Calculated properties

ordered In0.25Ga0.75As [#160] by HSE06 → mean atomic volume 24.3 Å³/atom
MgPd2Ag [#123] by HSE06 → mean atomic volume 16.0 Å³/atom
Al3BN4 [#215], at 1.5 GPa by HSE06 → computed direct band gap 4.650 eV
RbBaSb [P63/mmc] by r²SCAN → computed band gap E_g 0.75 eV
carborundum [#156], ε_[11-20] = -3%, uniaxial by HSE06 → computed band gap E_g 2.31 eV; vs experiment: unstrained SiC (phase not stated): band gap 3.23 eV (one of several polytypes)
Na2LiTaS4 [#111] by PBEsol → min. optical phonon freq. at Γ (imag. as negative) 41.00 1/cm, average high-frequency dielectric constant 2.520, n_avg (long-wavelength limit, mean over directions) 1.588, birefringence (n_e − n_o) 0.092
Cs2Te [Pnma] by LDA → mean atomic volume 45.9 Å³/atom
Rh3PtGa2 [#10], under biaxial strain of +2% in the (001) plane by HSE06 → density of states within about 0.2 eV of the Fermi energy 0.496 states/eV per atom, E_strained − E_unstrained 12.42 meV per atom, mean in-plane stress (negative in compression) 6.543 GPa
Al3PAs2 [#186], ε_[1-100] = -1%, uniaxial by PBEsol → min. optical phonon freq. at Γ (imag. as negative) 44.25 1/cm, orientation-averaged phonon thermal conductivity at 300 K 37.76 W/m·K, κ_L (⊥ c, 300 K) 42.38 W/m·K, c-axis κ_lat at 300 K 28.53 W/m·K, lattice thermal conductivity (κ_xx + κ_yy + κ_zz)/3 at 300 K with one isotope per element 37.76 W/m·K
Ga2Al3PAs4 [R3m] by PET-OMat-S (machine-learned potential) → formation energy per atom -0.44 eV per atom
Cs2NaInH6 [#225] by HSE06 → computed band gap E_g 2.21 eV
Li2AlGaSe4 [#82] by r²SCAN → theoretical density 3.805 g/cm3, mean nearest-neighbour distance 2.436 Å, unit-cell edge length a 5.873 Å, c 10.79 Å, avg. NN distance at the Ga site (4 neighbors) 2.415 Å
Ti4LiCu [#65] by PBEsol → density of states within about 0.2 eV of the Fermi energy 0.728 states/eV per atom, Hill-averaged shear modulus G_H 41.54 GPa, aggregate Young's modulus Y (VRH) 109.4 GPa, Voigt-Reuss-Hill Poisson ratio ν_VRH 0.316, polycrystalline P-wave velocity 5.706 km s⁻¹, transverse elastic wave velocity in the polycrystal 2.957 km s⁻¹
SnSi3O8 [C2/m] by r²SCAN → unit-cell edge length a 8.560 Å, unit-cell parameter b 5.666 Å, c 4.347 Å, theoretical density 5.216 g/cm3, mean nearest-neighbour distance 1.804 Å, lattice parameter β (conventional cell) 91.71 °
V2WIn [P4/mmm] by PBEsol → density of states within about 0.2 eV of the Fermi energy 0.985 states/eV per atom, average v_F 2.307 10⁵ m/s, Hill-averaged shear modulus G_H 82.73 GPa, aggregate Young's modulus Y (VRH) 214.0 GPa, C11 266.3 GPa, C12 133.6 GPa
YAuSTe [#166] by BEEF-vdW → mean atomic volume 26.3 Å³/atom
HfPtCuZn [#216] by rSCAN (remark: doubtful: it includes the strain energy of another functional's geometry) → formation energy per atom -0.61 eV per atom
Al3InSnO8 [#8] by r²SCAN → average high-frequency dielectric constant 3.227, n_avg (long-wavelength limit, mean over directions) 1.796
antifluorite magnesium methanide by r2SCAN+D4 → static ε_r 15.0
In2CuGa3O6 [#12] by MACE-MPA-0 (machine-learned potential) → Hill-averaged shear modulus G_H 56.64 GPa, aggregate Young's modulus Y (VRH) 148.9 GPa, highest phonon frequency at q = 0 for the cell used in the calculation 591.6 1/cm, E_mix (ref. CuGaO2 and InGaO2, both R-3m) 36.20 meV per atom, Voigt-Reuss-Hill Poisson ratio ν_VRH 0.315, polycrystalline P-wave velocity 5.667 km s⁻¹
SrRu2O6 [#162] by r²SCAN → unit-cell edge length a 5.257 Å, c 5.115 Å, theoretical density 5.233 g/cm3, mean nearest-neighbour distance 1.996 Å; vs experiment: a = 5.207, c = 5.222 Å (7.5 K, neutron powder diffraction)
Mo6Sn2O [#225] by HSE06 → formation energy per atom -0.02 eV per atom
Pd7PtIn4 [P-1] by SevenNet-0 (machine-learned potential) → transverse elastic wave velocity in the polycrystal 1.495 km s⁻¹, θ_D from the mean sound velocity 195.7 K
Ti4Pt4In2BiSb [I-4], +4.5% uniaxial strain along [110], other dimensions held by DD-r2SCANH+SOC → computed direct band gap 0.911 eV
CuPS3 [#136], ε_[001] = +2.4%, uniaxial by r²SCAN → static ε_r 8.6
Nb4CN [I-4m2] by PBEsol → min. optical phonon freq. at Γ (imag. as negative) 153.5 1/cm
Zn3MoN4 [#121] by r²SCAN → formation energy per atom -0.34 eV per atom
YNi2Ge [#194] by PBEsol → min. optical phonon freq. at Γ (imag. as negative) 84.78 1/cm, e-ph resistivity at 300 K (I ∥ ab) 12.86 μΩ·cm, c-axis resistivity due to electron-phonon scattering at 300 K 29.68 μΩ·cm, electron-phonon coupling strength λ 0.381, electron MFP at 300 K 6.705 nm
zinc-blende ZnS [F-43m], +4.5% shear strain between [110] and [001] by BLYP+D3(BJ) (remark: without LO-TO splitting) → highest-frequency Γ mode without LO–TO splitting 281 1/cm; vs experiment: unstrained ZnS (F-43m): highest zone-centre phonon 278 cm⁻¹ (at 16 K, by Raman scattering)
ZnSnAs2 [R3m] by r²SCAN → mean atomic volume 25.3 Å³/atom; vs experiment: ZnSnAs2 (I-42d): volume 25.04 Å³/atom (diffraction)
AlB3N4 [#115] by PBEsol → mean atomic volume 6.9 Å³/atom
ZnInF6 [#148], under +5.4% shear between [0001] and [1-100] by HSE06 → density of states within about 0.2 eV of the Fermi energy 0.385 states/eV per atom, E_strained − E_unstrained 3.813 meV per atom, shear stress τ 1.559 GPa